Computed values

V8Pd (#139), at a pressure of 3 GPa by PET-OMAD-S (machine-learned potential) (remark: without LO-TO splitting) → highest zone-center phonon 306 cm⁻¹
Mo2Al (#164) by HSE06 (remark: without LO-TO splitting) → highest zone-center phonon 314 cm⁻¹
BaPt2As (#122) by PET-OMat-S (machine-learned potential) (remark: without LO-TO splitting) → highest zone-center phonon 305 cm⁻¹
Ba2N2F (C2/c), +2% biaxial strain in the (001) plane by PET-MAD-S 1.6 (machine-learned potential) (remark: without LO-TO splitting) → highest zone-center phonon 1293 cm⁻¹
InGa2AlSb4 (#111), (001) in-plane biaxial strain of +2%, no out-of-plane cell relaxation by PBEsol (remark: without LO-TO splitting) → highest zone-center phonon 289 cm⁻¹
IO2F (#9) by LDA (remark: doubtful: it relaxed to a cell whose proportions differ from the given one's by over 8%; without LO-TO splitting) → highest zone-center phonon 748 cm⁻¹
CsKRb2Na4Te4 (#107) by PBEsol (remark: without LO-TO splitting) → highest zone-center phonon 188 cm⁻¹
ZnCdSn2P3As (#1) by MACE-MPA-0 (machine-learned potential) (remark: without LO-TO splitting) → highest zone-center phonon 315 cm⁻¹
IrSF (P3m1), at 4 GPa by vdW-DF-C09 (remark: without LO-TO splitting) → highest zone-center phonon 476 cm⁻¹
TaNbC (Fmmm) by PBEsol (remark: without LO-TO splitting) → highest zone-center phonon 518 cm⁻¹
Cd4S3Te (#8), under uniaxial strain of -1.5% in the [100] direction by r2SCAN (remark: without LO-TO splitting) → highest zone-center phonon 280 cm⁻¹
Hf2SiO (#194), (0001) in-plane biaxial strain of +1.5%, no out-of-plane cell relaxation by r2SCAN (remark: without LO-TO splitting) → highest zone-center phonon 431 cm⁻¹
Mg2YPt2 (#139) by LDA (remark: without LO-TO splitting) → highest zone-center phonon 377 cm⁻¹
YAsO2S (#156) by MACE-MPA-0+D3(BJ) (machine-learned potential) (remark: without LO-TO splitting) → highest zone-center phonon 485 cm⁻¹
Te4Sb3AsI4 (Cm) by LDA (remark: without LO-TO splitting) → highest zone-center phonon 191 cm⁻¹
FeScF6 (#148) by PBEsol (remark: without LO-TO splitting) → highest zone-center phonon 631 cm⁻¹
Sc2ZrIn (#123), (001) in-plane biaxial strain of +2%, no out-of-plane cell relaxation by HSE06 (remark: without LO-TO splitting) → highest zone-center phonon 202 cm⁻¹
CdIn4P4S (#160) by PET-OMAD-S (machine-learned potential) (remark: without LO-TO splitting) → highest zone-center phonon 326 cm⁻¹
B5Bi2As2Sb (R3m), +1% biaxial strain in the (0001) plane by PBEsol (remark: without LO-TO splitting) → highest zone-center phonon 659 cm⁻¹
InBN2 (#115) by r2SCAN (remark: without LO-TO splitting) → highest zone-center phonon 893 cm⁻¹
KAuTe2 (P4/mbm) by r2SCAN (remark: without LO-TO splitting) → highest zone-center phonon 180 cm⁻¹
Sr2SnO4 (P21/m), at 4 GPa by PBEsol (remark: without LO-TO splitting) → highest zone-center phonon 714 cm⁻¹
CdTiSeO6 (#149), constrained to the CdTiTeO6 lattice by B3LYP (remark: without LO-TO splitting) → highest zone-center phonon 662 cm⁻¹
TiZrSeTe3 (P3m1) by rVV10 (remark: without LO-TO splitting) → highest zone-center phonon 245 cm⁻¹
SiSe2 (I-42d), at 3 GPa by PBEsol (remark: without LO-TO splitting) → highest zone-center phonon 453 cm⁻¹; vs lab value: SiSe2 (bulk chain structure of edge-sharing tetrahedra, Ibam) at ambient pressure: highest zone-centre phonon 515 cm⁻¹ (Raman)
3R-AgInO2, under uniaxial strain of -3% in the [11-20] direction by WC (remark: without LO-TO splitting) → highest zone-center phonon 603 cm⁻¹; vs lab value: unstrained AgInO2 (3-layer polytype, R-3m): highest zone-centre phonon 614 cm⁻¹ (powder, Raman)
MgCN2 (Pnma), at 1.5 GPa by r2SCAN (remark: without LO-TO splitting) → highest zone-center phonon 2180 cm⁻¹
Ge3N4 (P31c), +3.6% biaxial strain in the (11-20) plane, other dimensions held by r2SCAN (remark: without LO-TO splitting) → highest zone-center phonon 827 cm⁻¹; vs lab value: unstrained Ge3N4 (Fd-3m): highest zone-centre phonon 854 cm⁻¹ (polycrystal, Raman)
CuIn2 (R-3m) by PBEsol (remark: without LO-TO splitting) → highest zone-center phonon 168 cm⁻¹
CuZr2 (C2/m), at 5 GPa by PBEsol (remark: without LO-TO splitting) → highest zone-center phonon 257 cm⁻¹
NaAgZnSnS4 (I-4) by PBEsol (remark: without LO-TO splitting) → highest zone-center phonon 336 cm⁻¹
InI (#63) by PBEsol (remark: without LO-TO splitting) → highest zone-center phonon 88 cm⁻¹